Cd2SnSiAs4 (space group I-4) was studied in r2SCAN+rVV10, where its mean atomic volume equals 25.8 Å^3/atom. Within r2SCAN+U, CaMnO(SeO3) (space group R-3) is found to have a mean atomic volume of 15.2 Å^3/atom. Within r2SCAN, IrSc2SrO6 (space group R3, No. 146) is found to have a mean atomic volume of 12.0 Å^3/atom. Within r2SCAN, TiHf2N (space group Immm, No. 71) is found to have a mean atomic volume of 16.2 Å^3/atom. Within r2SCAN, Ru2Cu4Si (space group Cm) is found to have a mean atomic volume of 12.2 Å^3/atom. Within r2SCAN+rVV10, Al3LuO6 (space group C2/c, No. 15) is found to have a mean atomic volume of 10.4 Å^3/atom. RaTe3 (space group P4bm) was studied in r2SCAN+rVV10, where its mean atomic volume equals 36.0 Å^3/atom. Within r2SCAN, PbPd2Nd2 (space group P4/mbm, No. 127) is found to have a mean atomic volume of 24.1 Å^3/atom. Within r2SCAN+U, ScFeCaO4 (space group Pmc21, No. 26) is found to have a mean atomic volume of 11.2 Å^3/atom. LiNi5CoO8 (space group Immm) was studied in r2SCAN+U, where its mean atomic volume equals 9.2 Å^3/atom. ZrMoMn (space group Imma) was studied in r2SCAN, where its mean atomic volume equals 16.9 Å^3/atom. Within r2SCAN+rVV10, BiCuTiO4 (space group P21) is found to have a mean atomic volume of 13.0 Å^3/atom. In the lab, RbF (Fm-3m) shows a volume of 22.43 Å³/atom (diffraction). RbF (space group Cmcm, No. 63) was studied in r2SCAN, where its mean atomic volume equals 19.9 Å^3/atom. Within r2SCAN+rVV10, MgSbTe3 (space group C2/m, No. 12) (non-spin-polarized) is found to have a mean atomic volume of 30.0 Å^3/atom. In experiments on TiSr2O4 (I4/mmm), the volume is 13.58 Å³/atom (diffraction). Within PBE0, Ruddlesden-Popper TiSr2O4 (space group I4/mmm, No. 139) is found to have a mean atomic volume of 13.5 Å^3/atom. PrZn3MnN4 (space group P2/m) was studied in r2SCAN, where its mean atomic volume equals 12.3 Å^3/atom.